Computed values

Task: estimate the DFT (r2SCAN) result for ordered Ta0.5Nb2.5W in I4/mmm, No. 139.
Answer: average volume per atom 17.4 Å³ per atom

As measured, C6H3CsN2O6 (P-1) has a volume of 12.15 Å³/atom (291 K, diffraction).
Task: estimate the r²SCAN+rVV10 result for C6H3CsN2O6 in P-1, No. 2.
Answer: average volume per atom 11.4 Å³ per atom

Q: What does r²SCAN+rVV10 give for Ba2SnGeN in P21/m, No. 11?
A: The average volume per atom is 28.8 Å³ per atom.

Task: estimate the DFT (r2SCAN) result for the magnesium gold telluride MgAu5Te in P4/mmm, No. 123.
Answer: average volume per atom 20.0 Å³ per atom